DFT results

When ordered PbTi$_{0.5}$Zr$_{0.5}$O$_{3}$ in Pmm2 is calculated with PBEsol+U, the computed band gap is 2.30 eV.
We ran GFN1-xTB (tight binding) on N$_{4}$Si$_{3}$ in P6$_{3}$/m (P = 20 GPa, initial space group P63/m) and found that its computed smallest direct gap is 5.772 eV. As measured, N4Si3 (Fd-3m) at ambient pressure has a band gap of 4.85 eV (powder, soft X-ray emission and absorption).